Computed values

[HSE06] triclinic AgScSTe [P1], on the lattice of AgInSTe: calculated smallest valence-to-conduction band gap at the same k-point = 2.095 eV
[r2SCAN+rVV10] ScGaSe2Te [R3m]: calculated smallest valence-to-conduction band gap at the same k-point = 1.491 eV
[GLLB-SC] rhombohedral InGaO3 [R3c]: calculated smallest valence-to-conduction band gap at the same k-point = 3.343 eV [experiment: InGaO3 (β-Ga2O3 type, C2/m): band gap 3.3 eV (approximate)]
[PBE0@PBE] rhombohedral Ca2F3Cl [R3m], at 2 GPa: calculated smallest valence-to-conduction band gap at the same k-point = 8.327 eV
[HSE06@PBE] BiSb5Te9, 2D slab, -2% uniaxial strain in its plane, at right angles to a shortest lattice vector: calculated smallest valence-to-conduction band gap at the same k-point = 1.251 eV
[HSE06@PBE] Zn2CdTe3 [Cmc21]: calculated smallest valence-to-conduction band gap at the same k-point = 1.829 eV
[r2SCAN0] stannite Cu2HgSnSe4, +3% uniaxial strain along [001]: calculated smallest valence-to-conduction band gap at the same k-point = 1.114 eV [experiment: unstrained Cu2HgSnSe4 (stannite, I-42m): band gap 0.17 eV (300 K, direct)]
[r²SCAN] monoclinic Pb2SSe [P2/m], +2% biaxial strain in the (010) plane: calculated smallest valence-to-conduction band gap at the same k-point = 0.582 eV [experiment: unstrained PbS0.5Se0.5 (alloy, Fm-3m): band gap 0.33 eV (300 K)]
[HSE03] ZnSiO3 [Ibam]: calculated smallest valence-to-conduction band gap at the same k-point = 5.201 eV
[HSE03] MoSe2, 2D slab, -0.5% uniaxial strain along a shortest lattice vector: calculated smallest valence-to-conduction band gap at the same k-point = 1.767 eV
[PBE0] tetragonal Bi2ScAlO6 [P4/mmm], at 2 GPa: calculated smallest valence-to-conduction band gap at the same k-point = 2.832 eV
[LDA] SnCdSe2, 2D slab: calculated smallest valence-to-conduction band gap at the same k-point = 1.684 eV
[LDA] tetragonal ScBa2NbO6 [P4/mmm], +0.8% biaxial strain in the (001) plane: calculated smallest valence-to-conduction band gap at the same k-point = 0.491 eV
[HSE06@PBE] trigonal GaAl2Sb3 [P3m1]: calculated smallest valence-to-conduction band gap at the same k-point = 1.156 eV
[HSE06@PBE] orthorhombic RbLiTa2O6 [Pmm2], -1% uniaxial strain along [100]: calculated smallest valence-to-conduction band gap at the same k-point = 4.212 eV
[PBE+D3] cubic SnSe2 [Fd-3m]: calculated smallest valence-to-conduction band gap at the same k-point = 0.420 eV [experiment: SnSe2 (phase not stated): smallest direct gap 1.97 eV (single crystal, 77 K, allowed direct transitions, n-type, optical absorption)]
[HSE06] ZnI2, 2D slab: calculated smallest valence-to-conduction band gap at the same k-point = 3.981 eV
[HSE06@PBE] monoclinic AlBN2 [Cm]: calculated smallest valence-to-conduction band gap at the same k-point = 4.161 eV
[PBEsol] trigonal GeSiO4 [P321], +2% uniaxial strain along [0001]: calculated smallest valence-to-conduction band gap at the same k-point = 3.605 eV
[PBEsol] trigonal InGaN2 [P3m1], -1% uniaxial strain along [11-20]: calculated smallest valence-to-conduction band gap at the same k-point = 0.267 eV [experiment: In0.5Ga0.5N (alloy, wurtzite, P63mc): band gap 1.75 eV (film, 295 K, optical absorption)]
[HSEsol] tetragonal GeO2 [P42/mnm], on the lattice of TiO2: calculated smallest valence-to-conduction band gap at the same k-point = 2.339 eV [experiment: unstrained GeO2 (rutile, P42/mnm): band gap 4.68 eV (10 K, optical absorption)]
[B3PW91] monoclinic Cd3HgS3Se [Pm]: calculated smallest valence-to-conduction band gap at the same k-point = 1.605 eV
[PBE] trigonal HfSSe [P3m1], +1% biaxial strain in the (0001) plane: calculated smallest valence-to-conduction band gap at the same k-point = 1.614 eV
[GW (G0W0 from PBE)] orthorhombic Ga3AlPAs3 [Amm2], +1.6% uniaxial strain along [010]: calculated smallest valence-to-conduction band gap at the same k-point = 1.319 eV